First-principles data

Within r²SCAN+rVV10, Ta₃TiS₈ (space group R3m) is found to have a computed bandgap of 0.00 eV.
TiK₃Cl₂F₄ (space group I-4m2) was studied in r²SCAN+U, where its formation enthalpy equals -2.95 eV atom⁻¹.
As₃O₃Br₃ (space group P-31m) was studied in a learned potential, where its E(lowest other structure from search) − E(this crystal) after MLIP-only relaxation of both equals -72 meV atom⁻¹.
Fe₆BC (space group P2₁/m) was studied in DFT (r2SCAN), where its average volume per atom equals 9.8 Å^3/atom.
Within r²SCAN+rVV10, AcOCl (space group P4/nmm) is found to have a modulus of elasticity in shear of 36 GPa and a Young's modulus of 94 GPa.
RbFeO₂ (rubidium ferrite) (space group I-42d) was studied in r²SCAN+U, where its formation enthalpy equals -1.78 eV atom⁻¹.
Within DFT (r2SCAN), Cu₃SbSe₃ (space group R-3) is found to have a computed minimum direct band gap of 0.88 eV.
Within r²SCAN+rVV10, Rb₂SiS₃ (space group C2/m) is found to have an average volume per atom of 29.0 Å^3/atom. Measurements on it find a volume of 29.48 Å³/atom (296 K, diffraction).
Within DFT (r2SCAN), HgTlF₃ (space group Pm-3m) is found to have an average volume per atom of 18.6 Å^3/atom.
Within DFT (r2SCAN), Rb2LiGdCl6 (space group Fm-3m) is found to have a formation enthalpy of -2.40 eV atom⁻¹.
Within DFT (r2SCAN), Mn2AsP (space group P-6m2) is found to have a total magnetic moment per atom of 0.00 μ_B/atom.
Within diffusion Monte Carlo on cohesion (with LDA's fixed nodes), ScLiSi (space group F-43m) is found to have a diffusion Monte Carlo cohesive energy of 3.69 eV atom⁻¹.
Within DFT (r2SCAN), BeRh₂SrSi (space group I4mm) is found to have a bulk modulus B0 of 68 GPa.
Within r²SCAN+rVV10, NbMnPb₂O₆ (space group P2₁/c) is found to have an average volume per atom of 12.7 Å^3/atom.
phenakite (beryllium silicate) was studied in diffusion Monte Carlo on cohesion (with LDA's fixed nodes, against r²SCAN), where its diffusion Monte Carlo correction to the cohesive energy equals -0.08 eV atom⁻¹.
Ga₂Ir₂Gd (space group P4/nmm) was studied in DFT (r2SCAN), where its average volume per atom equals 18.1 Å^3/atom.
Within DFT (r2SCAN), NaYC₂N₄ (space group C2/m) is found to have a bulk modulus B0 of 55 GPa.
EuBrCl (space group Pnma) was studied in r²SCAN+rVV10, where its calculated density equals 5.65 g/cm^3, its decomposition energy ΔEd (compound minus competing phases) equals -29 meV atom⁻¹ and its cohesive energy per atom equals 4.35 eV atom⁻¹.
Within DFT (r2SCAN), Cu₂Eu₃P₂N (space group R-3m) is found to have an average volume per atom of 18.8 Å^3/atom.
OsLiIF₅ (space group P-1) was studied in DFT (r2SCAN), where its total magnetic moment per atom equals 0.00 μ_B/atom.
Within r²SCAN+rVV10, ScMnKSe₃ (space group Cmcm) is found to have a total magnetic moment per atom of 0.00 μ_B/atom.
BOF (boron oxyfluoride) (space group P6₃) was studied in r²SCAN+rVV10, where its total magnetic moment per atom equals 0.00 μ_B/atom.
TmCrB₂O₆ (space group R-3) was studied in DFT (PBE), where its bulk modulus B0 equals 166 GPa.
Within hybrid DFT (HSE06), TlSrO2Cl (space group C2/m) is found to have a computed minimum direct band gap of 3.34 eV.